First-principles data

Mo2W2S3Se5 in P3m1 by PBE+D3(BJ) → calculated band gap 0.5 eV
ordered GaSe0.75S0.25 in P3m1 by GW (G₀W₀@PBE) → calculated band gap 1.8 eV
wurtzite GaN, +1% [0001] uniaxial strain by GW (G₀W₀@PBE) → calculated band gap 3.0 eV [experimental value: unstrained GaN (P63mc): band gap = 3.39 eV (bulk)]
NiSiC in F-43m by BLYP → calculated band gap 0.0 eV
BaZrO2 in R3m, -2% uniaxial strain along [0001] by rev-vdW-DF2 → calculated band gap 0.0 eV
NbTaO5 in P21/m by PBE → calculated band gap 2.3 eV
GeWO5 in Pm by PBE0 → calculated band gap 3.1 eV
cubic TiPbO3, external pressure of 3 GPa by GW (G₀W₀@LDA) → calculated band gap 2.8 eV
AlGaInAs3 in Imm2 by HSE06@PBE → calculated band gap 1.2 eV
α-CsCl in Pm-3m, -1.5% (111) biaxial strain by r2SCAN → calculated band gap 5.9 eV [experimental value: unstrained CsCl (Pm-3m): band gap = 8.3 eV]
MnCsI3 in P63/mmc by PBE → calculated band gap 1.9 eV
Co2SiGe in Pmc21, +1.6% uniaxial strain along [100] by LDA → calculated band gap 0.0 eV
TaHf2S5Se in Cm, +1.5% (001) biaxial strain by PBE+D3(BJ) → calculated band gap 0.0 eV
anatase TiO2 in I41/amd, -3% (110) biaxial strain, out-of-plane dimension fixed by LDA (VWN) → calculated band gap 2.0 eV [experimental value: unstrained TiO2 (anatase, I41/amd): band gap = 3.25 eV]
InAgAsCl in I212121, +1% (001) biaxial strain by PW91 → calculated band gap 0.2 eV
Al4Co2MoTi in Pmm2 by WC → calculated band gap 0.0 eV
Re2TiTa in P2/m, -1.5% (001) biaxial strain by LDA → calculated band gap 0.0 eV
ScSbSe3 in R3m, external pressure of 8 GPa by r2SCAN → calculated band gap 0.7 eV
SnZrS2Se2 in P3m1 by HSE06@PBE → calculated band gap 1.3 eV
Al3InSb2As2 in Amm2 by GW (G₀W₀@PBE) → calculated band gap 0.9 eV
B7N6P in I-4m2 by PBE → calculated band gap 0.0 eV
BiOBr, sheet by LDA → calculated band gap 2.4 eV
cubic SrF2 by PBEsol → calculated band gap 6.8 eV
LaKSiS4 in P21/m, +2.4% (001) biaxial strain, out-of-plane dimension fixed by r2SCAN → calculated band gap 3.1 eV
SnMgO2 in Imma by PBEsol → calculated band gap 1.6 eV
Bi2MoWI2 in P-6m2 by LDA → calculated band gap 0.0 eV
La3Ti2N3O4 in I-4m2, at 12 GPa by PBEsol → calculated band gap 0.9 eV
CoCuMg14O16 in P4/mmm by PBEsol → calculated band gap 0.0 eV
delafossite CuScO2 in R-3m by PBE → calculated band gap 2.2 eV [experimental value: optical gap = 3.88 eV (3-layer polytype, powder, UV-vis absorption spectra)]
Al2B3P5 in R3m by HSEsol → calculated band gap 0.9 eV
Mn2La2O3Se2 in I4/mmm by MS2 → calculated band gap 1.1 eV [experimental value: optical gap = 1.56 eV (single crystal, dark exciton)]
zinc-blende InN, uniaxial strain ∥ [110]: +3%, transverse dimensions constant by PBE → calculated band gap 0.0 eV [experimental value: unstrained InN (zincblende, F-43m): band gap = 0.61 eV (direct)]